## Heusler SnPd2Y, (110) surface, 7.1 Å thin film
r2SCAN+SOC results
calculated band gap: 0.00 eV
experiment: bulk SnPd2Y (Fm-3m): band gap 0 eV (a metal, no gap)

## RhCsSe2 (P-3m1, no. 164), (11-20) surface, 11.6 Å thin film
HISS results
calculated band gap: 1.48 eV

## CuSmSi (P63/mmc, no. 194)
TM results
calculated band gap: 0.00 eV

## LaTiO3 (C2/m), (001) surface, 17.5 Å film
r²SCAN results
remark: doubtful: the gap is so narrow that the bands may be crossed or inverted
calculated band gap: 0.05 eV
experiment: bulk LaTiO3 (perovskite): band gap 0.2 eV (Mott insulator)

## NiCo2W, slab model of the (100) surface, t_film ≈ 9 Å, surface ∥ parent {110}_tet, Ir replacing the outermost Co
GGA-PBEsol results
calculated band gap: 0.00 eV

## Al2Sc6O (Fm-3m, no. 225)
HSE results
calculated band gap: 0.00 eV

## ordered BaSn0.75Ge2.25 (Cm, no. 8)
HSE12s results
calculated band gap: 0.00 eV

## Sn2Zn2SrBa (P-3m1, no. 164), (11-20) surface, 4.6 Å thin film
r²SCAN results
calculated band gap: 0.49 eV